Simulation summary

When AuSn2 (Pnnm) ((010)-plane biaxial strain: +1.5%) is calculated with DFT-r2SCAN, the length of lattice vector a is 5.525 Å, the b is 6.868 Å, the lattice constant c is 4.065 Å, the ρ_calc is 9.352 g cm⁻³, the mean nearest-neighbour distance is 2.741 Å and the shortest Au nearest-neighbour distance is 2.741 Å. In the lab, unstrained AuSn2 (ε, orthorhombic, Pbca) shows a density of 10.07 g/cm³.
We ran DFT-r2SCAN on CsYSTe (R3m) and found that its length of lattice vector a is 4.293 Å, its lattice constant c is 25.60 Å, its ρ_calc is 4.651 g cm⁻³ and its mean nearest-neighbour distance is 3.071 Å.
We ran DFT-HSE06 on Sr3VPO8 (R3m) (at 2.5 GPa) and found that its calculated Eg^dir is 5.758 eV.
We ran HSEsol+SOC on ordered CdS0.25Te0.75 (I-42m) and found that its mh* (harmonic average over directions) is 0.205 m_e.
We ran DFT-r2SCAN on K2Tl3InBr6 (C2) and found that its maximum zone-centre phonon frequency ω_max of the modelled cell is 126.2 1/cm and its enthalpy of mixing ΔH_mix from the Immm end members KTl2Br3 and KIn2Br3 is 0.047 meV/atom.
We ran DFT-PBEsol on Hg3SSe2 (I-4m2) (remark: without LO-TO splitting) and found that its highest optical phonon frequency at Γ is 229 1/cm.
We ran DFT-PBEsol on Hf4In2CO (P-3m1) and found that its lowest zone-center optical phonon frequency (negative if imaginary) is 48.91 1/cm.
We ran DFT-PBEsol on SrNb2O6 (C2/m) and found that its average ε∞ is 4.170 and its n∞ (orientational average) is 2.042.
We ran DSH on Al5PAsSb3 (Imm2) (at 1 GPa) and found that its calculated bandgap is 1.7 eV.
When Hf2CS (R3m) is calculated with DFT-PBEsol, the second-order elastic constant C44 is 158.5 GPa, the Drude ħω_p (rms average over x, y and z) is 1.675 eV, the ωp (basal plane) is 1.821 eV, the free-carrier plasma energy in the c direction is 1.335 eV, the product of resistivity and electron mean free path, averaged over directions is 80.68 10⁻¹⁶ Ω m² and the resistivity–mean free path product in the basal plane is 68.23 10⁻¹⁶ Ω m².
When LaAg4In (Cmmm) is calculated with PET-OMAD-S (machine-learned potential), the isotropic shear modulus μ (Hill approximation) is 27.18 GPa, the E_Hill is 73.29 GPa, the Poisson's ratio (Hill) is 0.348, the polycrystalline longitudinal elastic wave velocity vl is 3.615 km s⁻¹, the polycrystalline shear wave velocity is 1.745 km s⁻¹ and the Debye temperature from elastic wave velocities is 210.9 K.
When Hf2TaC3 (I4/mmm) is calculated with BEEF-vdW, the volume per atom is 12 Å³ per atom.
We ran DFT-r2SCAN on Al4PAs2Sb (P-42m) (under uniaxial strain of +2.4% in the [110] direction) and found that its calculated bandgap is 0.9 eV.
When InZrCu4 (F-43m) is calculated with DFT-PBEsol, the Poisson's ratio (Hill) is 0.360, the polycrystalline longitudinal elastic wave velocity vl is 4.771 km s⁻¹, the polycrystalline shear wave velocity is 2.228 km s⁻¹ and the Debye temperature from elastic wave velocities is 307.8 K.
When AlPS4 (I-4) is calculated with MACE-MPA-0 (machine-learned potential), the formation energy from the elements is -0.6 eV/atom.
We ran DFT-HSE06 on Cu2AlBSe4 (I-4) (under uniaxial strain of +3% in the [001] direction) and found that its calculated bandgap is 2.6 eV.
When HgO (P3221) is calculated with HSE06+D3(BJ), the calculated bandgap is 2.7 eV. As measured, HgO (Pnma) has a band gap of 2.2 eV (at an unstated temperature).
When BaPb3SbSe2Br (Immm) is calculated with DFT-PBEsol, the maximum zone-centre phonon frequency ω_max of the modelled cell is 160.7 1/cm.
When Cu2Sn (Fd-3m) is calculated with DFT (LDA), the volume per atom is 15 Å³ per atom.
We ran DFT-PBEsol on AgLu2AsSe2 (I-4m2) (cell parameters taken from AgIn2AsSe2) (remark: without LO-TO splitting) and found that its highest optical phonon frequency at Γ is 218 1/cm.
When Zn4HgTe5 (R3m) is calculated with DFT-HSE06, the average electron effective mass is 0.09 m_e.
When Ba4PN (P2/m) is calculated with DFT (LDA), the mean density of states in a window of roughly ±0.2 eV centred on EF is 0.627 states/eV per atom, the Drude ħω_p (rms average over x, y and z) is 1.762 eV and the product of resistivity and electron mean free path, averaged over directions is 48.49 10⁻¹⁶ Ω m².
We ran optB86b-vdW on TiCo2Al2 (I4/mmm) and found that its mean density of states in a window of roughly ±0.2 eV centred on EF is 0.903 states/eV per atom, its near-EF spin polarization is -22.66 % and its maximum atom-resolved spin moment is 1.261 Bohr magnetons.
When CaS2 (C2/c) is calculated with DFT-r2SCAN, the εs is 11.
When B2 RuAl (Pm-3m) is calculated with rev-vdW-DF2, the volume per atom is 14 Å³ per atom. In experiments on it, the volume is 13.39 Å³/atom (diffraction).
We ran rVV10 on Sr4AgAs (P2/m) and found that its bulk modulus B0 is 18 GPa.
We ran DFT-HSE06 on Rb2NbSeI2Br3 (Fmm2) and found that its formation energy from the elements is -1.3 eV/atom.
We ran DFT-HSE06 on CdRhNiPb (F-43m) (remark: without LO-TO splitting) and found that its highest optical phonon frequency at Γ is 162 1/cm.
We ran SevenNet-0 (machine-learned potential) on Hf2RhAu3 (P4mm) (under uniaxial strain of -0.5% in the [110] direction) and found that its volume per atom is 18 Å³ per atom.
We ran DFT-r2SCAN on CsAgAsCl6 (C2) (+1% axial strain along [001] at fixed cross-section) (remark: without LO-TO splitting) and found that its highest optical phonon frequency at Γ is 301 1/cm.
We ran HISS+SOC on Cd2Zn2S3Te (R3m) (-1% biaxial strain in the (0001) plane) and found that its calculated Eg^dir is 0.444 eV, its strain energy per atom is 1.721 meV/atom and its average in-plane stress (σxx + σyy)/2 (tensile > 0) is -1.154 GPa.
We ran DFT-HSE06 on LiVOsGe (F-43m) (on the lattice of LiVOsSi) and found that its calculated Eg^dir is 1.617 eV.